Computed values

V5Al4 (I4/mmm), (110) surface, 12.2 Å film by HISS → calculated electronic band gap 0.00 eV
Rh4PtGa5 (P4/mmm) by HSE06 → calculated electronic band gap 0.00 eV
rhombohedral beryllium mercury sulfide BeHgS2 (R3m), (11-20) surface plane, d_slab = 9.3 Å by LDA → calculated electronic band gap 1.38 eV
tetragonal titanium platinum gallium antimonide Ti2Pt2GaSb (I-42d), (110) surface plane, d_slab = 10.7 Å by LAK (remark: doubtful: the gap is so narrow that the bands may be crossed or inverted) → calculated electronic band gap 0.06 eV
rhombohedral intermetallic FePt4 (R-3m), (10-11) surface plane, d_slab = 7.1 Å by PBEsol → calculated electronic band gap 0.00 eV
tetragonal intermetallic Ag4Sn (I4/m), (110) surface plane, d_slab = 4.6 Å by r2SCAN → calculated electronic band gap 0.00 eV
tetragonal Ge4SiSn (I-4m2), (100) surface plane, hydrogen-terminated film, 4.1 Å thick by MS1 → calculated electronic band gap 1.78 eV
Fe3Ni2Pd3 (Cmmm) by WC → calculated electronic band gap 0.00 eV
monoclinic intermetallic NbW3Mo6 (P21/m), (100) surface plane, d_slab = 14.9 Å by HSEsol → calculated electronic band gap 0.00 eV
RhPSe (P213), (001) surface, 11.6 Å film by HSE12 → calculated electronic band gap 0.92 eV
orthorhombic GeSi (Fmmm), (010) surface plane, hydrogen-terminated film, 14.3 Å thick by GW (G0W0 from r2SCAN) → calculated electronic band gap 1.28 eV; vs expt.: Si0.5Ge0.5 (alloy, amorphous): optical gap 1.45 eV (film, hydrogenated a-Si,Ge:H, about 50 at.% Ge, glow discharge, Tauc plot)
orthorhombic manganese iron carbide Mn3FeC4 (Pmm2) by HSE06 (remark: doubtful: the cell isn't fully relaxed) → calculated electronic band gap 0.00 eV
hexagonal intermetallic TiCu2 (P6/mmm), (10-10) surface plane, d_slab = 7.3 Å by HSE06 → calculated electronic band gap 0.00 eV
tetragonal indium tin telluride In4SnTe5 (I4/mmm), (100) surface plane, d_slab = 8.8 Å by r2SCAN → calculated electronic band gap 0.00 eV
monoclinic titanium boride Ti2B (C2/m) by HSE06 → calculated electronic band gap 0.00 eV
tetragonal strontium beryllium nitride SrBe2N2 (I4/mcm) by PBEsol+D3(BJ) → calculated electronic band gap 1.77 eV
tetragonal copper indium aluminum selenide Cu2InAlSe4 (I-42m), (100) surface plane, d_slab = 5.7 Å by HSE12 → calculated electronic band gap 1.97 eV
hexagonal H3LaO3, (0001) surface plane, d_slab = 3.8 Å by GW (G0W0 from PBEsol) (remark: doubtful) → calculated electronic band gap 7.26 eV
YBiV2O8 (I-4m2) by SOGGA → calculated electronic band gap 2.84 eV; vs expt.: Bi0.5Y0.5VO4 (alloy, I41/amd): band gap 2.7 eV (diffuse reflectance onset)
triclinic Al2Ga2Se5Te (P1) by mBJ → calculated electronic band gap 1.71 eV
tetragonal barium platinum boride BaPt4B4 (I4/m) by HSE06 → calculated electronic band gap 0.00 eV
orthorhombic copper platinum antimonide CuPtSb (Cmce) by LDA → calculated electronic band gap 0.00 eV
orthorhombic intermetallic CaPb2 (Pnma) by HISS → calculated electronic band gap 0.00 eV
SbGaS2Te (Cc), (010) surface, 13.9 Å film by r2SCAN → calculated electronic band gap 1.23 eV
cubic intermetallic BaSrAgBi (F-43m), (110) surface plane, d_slab = 11.5 Å by HSE06 → calculated electronic band gap 0.29 eV
MgRh4Zn3 (R-3m), (11-20) surface, 10.6 Å film by PBEsol → calculated electronic band gap 0.00 eV
monoclinic intermetallic Mg3CdHf4Pt6 (Pm) by r2SCAN → calculated electronic band gap 0.00 eV
tetragonal intermetallic Fe5CoNi4 (P4/mmm), (110) surface plane, d_slab = 7.0 Å by HSE06 → calculated electronic band gap 0.00 eV
intermetallic FeIr4Zn, slab model of the (110) surface, thickness ≈ 8 Å, Mn substituted for the outermost Fe by HSE06 → calculated electronic band gap 0.00 eV
monoclinic barium titanium vanadium oxide BaTiV2O8 (C2/m), (110) surface plane, d_slab = 4.7 Å by HISS+SOC → calculated electronic band gap 4.87 eV
triclinic potassium trichloride (P-1) by GW (G0W0 from r2SCAN) → calculated electronic band gap 5.30 eV
Ir4Rh4Ni (I4/mmm) by r2SCAN → calculated electronic band gap 0.00 eV